Simulation summary

Q: What does PET-OMat-S (machine-learned potential) give for CoZrSb in F-43m (fixed ZrCoBi cell)?
A: The softest optical mode frequency at q = 0 (negative if unstable) is 176.7 cm-1.

Task: estimate the PET-OMat-S (machine-learned potential) result for PbGe4S5 in I4/mmm.
Answer: volume per atom 22 Å^3/atom

Q: What does DFT-LDA give for Cu7Ag2NiPt2 in Pmm2 (under biaxial strain of +1% in the (001) plane)?
A: The distance from platinum to the furthest atom in its first coordination sphere is 2.700 Å and the perpendicular strain ε⊥ along the (001) normal is -1.457 %.

Task: estimate the GGA-PBE result for AlAg2Li in P4/mmm (under biaxial strain of +1% in the (001) plane).
Answer: volume per atom 16 Å^3/atom
As measured, unstrained AlAg2Li (Fm-3m) has a volume of 15.74 Å³/atom (diffraction).

Task: estimate the GGA-PBE result for IrW2NbO8 in Cmmm (shear strain of +3.38% between the [100] and [010] directions).
Answer: E_strain 1.876 meV atom⁻¹ and tangential stress 1.455 GPa

Task: estimate the GGA-PBEsol result for Au3CsSe2 in P-3m1 (-2.25% biaxial (10-10) strain at constant perpendicular cell length).
Answer: average nearest-neighbor distance 2.641 Å, minimum first-shell distance around Au 2.447 Å and distance from gold to the furthest atom in its first coordination sphere 2.449 Å

Q: What does PBE+D3 give for Ag3Ca3P2Sb in P-6 (remark: doubtful: it includes the strain energy of another functional's geometry)?
A: The formation energy is -0.8 eV/atom.

Q: What does GW (G₀W₀@PBE) give for CuAu-ordered Ga0.5Al0.5As?
A: The theoretical electronic band gap is 1.8 eV.

Task: estimate the GGA-PBE result for PtNi3Si4 in Pmc21 (+3% biaxial strain in the (001) plane).
Answer: a 3.512 Å, unit cell dimension b 11.88 Å, length of lattice vector c 5.143 Å, calculated density 7.486 g cm⁻³, average nearest-neighbor distance 2.337 Å and minimum first-shell distance around Pt 2.396 Å

Q: What does GGA-PBEsol give for MoW2Si6 in C2/m (under biaxial strain of +0.5% in the (001) plane)?
A: The distance from tungsten to the furthest atom in its first coordination sphere is 2.626 Å and the perpendicular strain ε⊥ along the (001) normal is -0.175 %.

Task: estimate the GGA-PBE result for rhombohedral LaAlO3 in R-3c.
Answer: volume per atom 11 Å^3/atom
In experiments on it, the volume is 10.85 Å³/atom (diffraction).

Task: estimate the WC result for Ti3Ta3Al2C4 in P-3m1 (+1.2% biaxial strain in the (0001) plane).
Answer: D(E) averaged from about 0.4 eV below to about 0.4 eV above EF 0.304 states/eV per atom

Task: estimate the GGA-PBE result for Li2BiAsF12 in P-1 (-1% uniaxial strain along [001]).
Answer: E_strain 0.389 meV atom⁻¹ and σ_uniaxial (tensile > 0) -0.249 GPa

Q: What does PBE+D3(BJ) give for HfS2 in Pa-3?
A: The E − E_1T is 242.7 meV atom⁻¹.

Task: estimate the GGA-PBEsol result for Al3BSb2As2 in Pmm2.
Answer: theoretical electronic band gap 0.0 eV

Q: What does DFT-LDA give for DyY in P-6m2 (+0.8% uniaxial strain along [0001])?
A: The volume per atom is 29 Å^3/atom.

Q: What does PET-OMat-S (machine-learned potential) give for Co2FeAl in P4/mmm?
A: The softest optical mode frequency at q = 0 (negative if unstable) is 157.1 cm-1.

Task: estimate the GGA-PBE result for Sc3Au3Ba2O8 in R32.
Answer: volume per atom 16 Å^3/atom

Q: What does optB88-vdW give for SnPtS4 in C2/m?
A: The formation energy is -0.6 eV/atom.

Task: estimate the PBE+D3 result for MgSiO3 in Cm (under biaxial strain of -0.75% in the (100) plane).
Answer: theoretical electronic band gap 1.4 eV
Measurements on unstrained MgSiO3 (enstatite, Pbca) find a band gap of 8.8 eV (300 K, normal-incidence specular reflectance).

Q: What does GLLB-SC give for PAsO4 in Pnma (under biaxial strain of -2% in the (100) plane)?
A: The theoretical electronic band gap is 7.8 eV.

Task: estimate the DFT-LDA result for ordered InSe0.75S0.25 in P3m1 (ordered P3m1 structure with 0% unlike-atom pairs) (remark: doubtful: the gap is so narrow that the bands may be inverted).
Answer: direction-averaged hole mass mh (harmonic mean) 0.075 m_e

Q: What does GGA-PBEsol give for PbRuSr2O6 in I4/m?
A: The density of states at the Fermi level is 0.237 states/eV per atom, the electron spin polarization in an energy window around EF is -56.67 % and the max. atomic spin moment ms is 1.629 μ_B.

Q: What does PBE+D3(BJ) give for Cu7KO4 in C2/m (remark: doubtful: it includes the strain energy of another functional's geometry)?
A: The formation energy is -0.4 eV/atom.